Simulation summary

BaAuIn₃ (space group I4mm)
functional: r2SCAN
cell length a: 4.812 Å
c lattice constant: 12.05 Å
density: 8.079 g/cm3
avg. NN distance rNN: 2.956 Å
min. Ba–1NN distance: 3.643 Å
longest Ba–X distance (X = first-shell neighbor): 3.927 Å

Sc2CuAuC (space group P4/mmm), at 4 GPa
functional: PET-OMat-S (machine-learned potential)
volume: 15 A^3/atom

Cs₃Bi₂Br₉ perovskite, (0001)-plane biaxial strain: -3%
functional: HSE06
calculated Eg (direct): 3.380 eV
energy relative to the unstrained structure: 4.342 meV/atom
average in-plane normal stress (+ tensile, − compressive): -0.615 GPa
observed: Cs3Bi2Br9 (P-3m1): band gap 2.59 eV (undoped)

Hg₂Al (space group P2₁/m), lattice fixed to that of Ag₂Al
functional: PET-OMAD-S (machine-learned potential)
remark: without LO-TO splitting
highest-frequency Γ mode without LO–TO splitting: 375 cm⁻¹

AgAlS₂ (space group R3̄m), (0001)-plane biaxial strain: +1%
functional: HSE06
calculated Eg (direct): 3.337 eV
observed: unstrained AgAlS2 (I-42d): band gap 3.13 eV (single crystal, room-temperature gap)

InGa3P2Sb2 (space group P-4m2)
functional: PBEsol
remark: without LO-TO splitting
highest-frequency Γ mode without LO–TO splitting: 322 cm⁻¹

TaGeSe₂ (space group P6̄m2)
functional: PET-MAD-S 1.6 (machine-learned potential)
wavenumber of the lowest-lying optical phonon at the Brillouin zone centre (negative if imaginary): 34.19 cm⁻¹

Cd2Si (space group Fm-3m)
functional: PET-OMAD-S (machine-learned potential)
volume: 21 A^3/atom

CaMnRhP₂ (space group I4̄m2), uniaxial [100] strain of +1%
functional: PBEsol
mean density of states in a window of roughly ±0.2 eV centred on EF: 0.429 states/eV per atom
energy relative to the unstrained structure: 1.111 meV/atom
axial stress under uniaxial loading (tensile positive): 2.389 GPa

Ag₂CS₃ (space group P2₁/m)
functional: HSE06+D3(BJ)
formation enthalpy: 0.1 eV/atom

ZnIn₂Se₄ (space group R3m)
functional: LDA+U
volume: 25 A^3/atom
observed: ZnIn2Se4 (I-4): volume 26.60 Å³/atom (diffraction)

GeSn₂C₃ (space group P3m1)
functional: B3PW91
calculated Eg (direct): 2.439 eV